C8H5Br3FNO (P-1): theory against experiment

Volume
- calculated, r2SCAN+rVV10: 13.17 Å³/atom
- lab: 14.17 Å³/atom (296 K, diffraction)